Simulation summary

At the DFT-PBEsol level, thulium manganese germanide (TmMn₂Ge₂) (space group I4/mmm, No. 139) (+3% biaxial strain in the (110) plane) shows an a-axis lattice constant of 3.914 angstrom, a length of lattice vector c of 11.01 angstrom, a density of 8.361 g/cm3, a mean nearest-neighbour (NN) spacing of 2.538 angstrom, a shortest Mn nearest-neighbour distance of 2.419 angstrom and a longest Mn bond length in the first coordination shell of 2.419 angstrom. When unstrained TmMn2Ge2 (I4/mmm) is measured, a = 3.954, c = 10.823 Å (polycrystal, 300 K, powder X-ray diffraction).
According to rev-vdW-DF2, zinc telluride (ZnTe) (space group R-3m, No. 166) has an electron effective mass of 0.13 m₀. In the lab, ZnTe (cubic, F-43m) shows an electron mass of 0.122 m_e.
According to EAM (force field), the Fe-Co-Ni compound Fe₅Co₂Ni (space group Cmm2, No. 35) has a G_Hill of 60.20 GPa, an isotropic Young's modulus in the Voigt–Reuss–Hill (VRH) scheme of 161.5 GPa, a Poisson's ratio (Voigt–Reuss–Hill average) of 0.341, a longitudinal sound velocity v_l (polycrystalline) of 5.513 km/s, a polycrystalline transverse sound velocity of 2.706 km/s and an elastic Debye temperature θ_D of 400.8 K.
According to PET-OMat-S (machine-learned potential), vanadium ruthenium silicide (V₅RuSi₂) (space group P-4m2, No. 115) has a bulk modulus B of 202 GPa.
According to DFT-r2SCAN, Nb4Al3 (space group I4/mmm) (-3% biaxial strain in the (001) plane) has a strain along the (001) plane normal of 2.560 %.
At the DFT-r2SCAN level, ordered CrTa₀.₅Nb₀.₅C₂ (space group Imma, No. 74) (Imma order with 46% unlike pairs) shows an electronic density of states near the Fermi level (within about 0.4 eV) of 0.364 states/eV per atom, a spin polarization around the Fermi energy of 25.93 %, a maximum site-projected spin moment of 2.295 μ_B and a configurational energy (P2/m ordering taken as zero) of 17.05 meV per atom.
According to DFT-PBEsol, the Pt-Pb compound Pt₇Pb (space group Fm-3m, No. 225) (on the lattice of Pt7Ge) has a bulk modulus B of 323 GPa.
According to DFT-HSE06, PbZn4S2Te3 (space group Cm) has a calculated lowest direct band-gap energy E_dir of 2.349 eV.
According to DFT-HSE06, strontium calcium selenide (Sr₂CaSe₃) (space group Cmcm, No. 63) (+1.12% shear strain between [001] and [010]) (remark: doubtful) has an electron effective mass of 0.53 m₀.
At the DFT-PBEsol level, rubidium indium titanium chloride (RbIn₂TiCl₆) (space group R3, No. 146) shows a V/N of 30.4 A^3/atom.
At the DFT-PBEsol level, the W-Ir-Co compound WIr₃Co₂ (space group C2/m, No. 12) (-2.25% uniaxial strain along [001]) shows an a-axis lattice constant of 8.739 angstrom, a unit-cell edge length b of 2.696 angstrom, a length of lattice vector c of 7.306 angstrom, a density of 18.53 g/cm3, a mean nearest-neighbour (NN) spacing of 2.599 angstrom and a shortest Ir nearest-neighbour distance of 2.577 angstrom.
At the DFT (LDA) level, the Ta-Co-Ni-Ti compound TaCoNiTi (space group F-43m, No. 216) shows a magnetic moment per atom of 0.00 Bohr magnetons per atom.
According to DFT (LDA), cerium iridium boride (CeIr₃B) (space group Pm-3m, No. 221) (-2.4% biaxial strain in the (001) plane) has a magnetic moment per atom of 0.00 Bohr magnetons per atom.
According to DFT-r2SCAN, CsCl-type CoSi (+1.6% uniaxial strain along [001]) has a calculated E_g of 0.00 eV.
According to PET-MAD-S 1.6 (machine-learned potential), the Zr-Ag-Au compound Zr₆AgAu (space group Pm-3, No. 200) has a longitudinal sound velocity v_l (polycrystalline) of 4.260 km/s, a polycrystalline transverse sound velocity of 2.139 km/s and an elastic Debye temperature θ_D of 258.4 K.
According to r2SCAN+rVV10, the Ti-W compound Ti₂W₃ (space group R-3m, No. 166) has an electronic density of states near the Fermi level (within about 0.2 eV) of 1.072 states/eV per atom.
According to MACE-MPA-0 (machine-learned potential), Nb₂Mo₂CN₃ (space group P3m1, No. 156) (+2.4% uniaxial strain along [0001]) has a strain energy of 9.569 meV per atom and a stress along the uniaxial loading direction (positive for tension) of 12.05 GPa.
According to SevenNet-l3i5 (machine-learned potential), barium strontium mercury phosphide (BaSrHgP₂) (space group Cmc2₁, No. 36) has a G_Hill of 19.31 GPa, an isotropic Young's modulus in the Voigt–Reuss–Hill (VRH) scheme of 49.66 GPa, a Poisson's ratio (Voigt–Reuss–Hill average) of 0.286, a longitudinal sound velocity v_l (polycrystalline) of 3.400 km/s, a polycrystalline transverse sound velocity of 1.862 km/s and an elastic Debye temperature θ_D of 201.0 K.
According to GW (G0W0@r2SCAN), lanthanum scandium aluminum oxide (LaScAl₂O₆) (space group P-3m1, No. 164) (+0.5% uniaxial strain along [11-20]) has an E_onset (α = 10 μm⁻¹) of 5.879 eV, an optical reflectance for 589 nm light of 9.631 %, a 589 nm refractive index of 1.900, a 589 nm extinction coefficient of 0.000, a 193 nm refractive index of 2.490 and a 193 nm extinction coefficient of 0.206.
According to DFT (LDA), AuCd-type NbPt has a calculated E_g of 0.00 eV. In the lab, NbPt (phase not stated) shows a band gap of 0 eV (a metal, no gap).
According to HSEsol, LuZrSi2 (space group Amm2) has a V/N of 18.2 A^3/atom.
At the mBEEF level, In3AlAs2Sb2 (space group P-4m2) shows a ΔH_f of -0.29 eV atom⁻¹.
At the r2SCAN+D3(BJ) level, N (space group P42/mnm) shows a calculated lowest direct band-gap energy E_dir of 7.410 eV. In the lab, N2 (Pa-3) shows an optical gap of 8.5 eV (film, 6 K, VUV absorption).
According to DFT (LDA), chalcopyrite ZnSiP₂ (space group I-42d, No. 122) (-1.6% biaxial strain in the (001) plane) has an electron effective mass of 0.31 m₀. In the lab, unstrained ZnSiP2 (I-42d) shows an electron mass of 0.4 m_e (single crystal).